Simulation summary

GGA-PBEsol run on AgZr4InC2 (P-6m2) finished: resistivity at 300 K = 51.1 μΩ cm
r²SCAN run on Ti6ZrMoC4 (R3m) finished: resistivity at 300 K = 117.6 μΩ cm
GGA-PBEsol run on BaYSb (P4/nmm) (remark: doubtful) finished: resistivity at 300 K = 264.3 μΩ cm
GGA-PBEsol run on D022 VNi3 (I4/mmm) finished: resistivity at 300 K = 13.9 μΩ cm
r²SCAN run on MoCu2 (I4/mmm) (remark: doubtful) finished: resistivity at 300 K = 11.3 μΩ cm
GGA-PBEsol run on LaRuAsO (P4/nmm) finished: resistivity at 300 K = 27.7 μΩ cm
GGA-PBEsol run on NbTiWSi6 (P2) finished: resistivity at 300 K = 32.6 μΩ cm
GGA-PBEsol run on V2CGe (R3m) finished: resistivity at 300 K = 21.0 μΩ cm [experiment: V2CGe (P63/mmc): resistivity 21 μΩ cm (295 K)]
r²SCAN run on Ta2GeSi3 (P4/nmm), cell parameters taken from W2GeSi3 finished: resistivity at 300 K = 8.4 μΩ cm [experiment: unstrained TaGe0.5Si1.5 (alloy, P6222): resistivity 73 μΩ cm (298 K)]
r²SCAN run on Cu3Au-type TaIr3 finished: resistivity at 300 K = 7.8 μΩ cm
GGA-PBEsol run on LaRh2Zn4 (I4/mmm), cell parameters taken from LaRh2Cu4 finished: resistivity at 300 K = 26.0 μΩ cm
GGA-PBEsol run on NbW (Cmmm) finished: resistivity at 300 K = 4.4 μΩ cm
GGA-PBEsol run on Mg2AlSn (I4/mmm) finished: resistivity at 300 K = 6.9 μΩ cm
GGA-PBEsol run on PtPd2NiGe2 (P-4m2) finished: resistivity at 300 K = 27.8 μΩ cm
GGA-PBEsol run on Ca2AuZn3 (R-3m) finished: resistivity at 300 K = 14.1 μΩ cm
r²SCAN run on InAuNiSn (P3m1), -0.75% biaxial strain in the (11-20) plane finished: resistivity at 300 K = 8.4 μΩ cm
GGA-PBEsol run on BaZn4Ge2Si (P4/mmm) finished: resistivity at 300 K = 32.4 μΩ cm
r²SCAN run on Ti6PtTe2 (P-62m) finished: resistivity at 300 K = 61.5 μΩ cm
GGA-PBEsol run on V2W (P-3m1) finished: resistivity at 300 K = 14.0 μΩ cm
r²SCAN run on BaAuAgGe2 (I-4m2) finished: resistivity at 300 K = 20.9 μΩ cm
GGA-PBEsol run on Mg2IrAl3 (P63/mmc) finished: resistivity at 300 K = 26.1 μΩ cm
GGA-PBEsol run on TaSi2 (P4/nmm), cell parameters taken from TaGe2 finished: resistivity at 300 K = 38.7 μΩ cm [experiment: unstrained TaSi2 (P6222): resistivity 46 μΩ cm]
GGA-PBEsol run on Ta2AuZn (P4/mmm) (remark: doubtful) finished: resistivity at 300 K = 16.6 μΩ cm
GGA-PBEsol run on Ir2RhCu (I-4m2) finished: resistivity at 300 K = 12.0 μΩ cm
GGA-PBEsol run on TiNbMoSi (P4mm) finished: resistivity at 300 K = 32.6 μΩ cm
r²SCAN run on YPt2B2C (I4/mmm) finished: resistivity at 300 K = 48.5 μΩ cm
GGA-PBEsol run on TaW2CN2 (Cm) finished: resistivity at 300 K = 19.4 μΩ cm
GGA-PBEsol run on WRhCu4 (F-43m) finished: resistivity at 300 K = 65.6 μΩ cm
GGA-PBEsol run on NbWSbP (Imm2), cell parameters taken from NbWAsP finished: resistivity at 300 K = 19.1 μΩ cm
GGA-PBEsol run on Sc3SiC (Pm-3m) finished: resistivity at 300 K = 26.8 μΩ cm
GGA-PBEsol run on V3CN2 (Amm2), cell parameters taken from Ta3CN2 finished: resistivity at 300 K = 57.9 μΩ cm
r²SCAN run on IrCuAl6 (P4/mmm) finished: resistivity at 300 K = 12.1 μΩ cm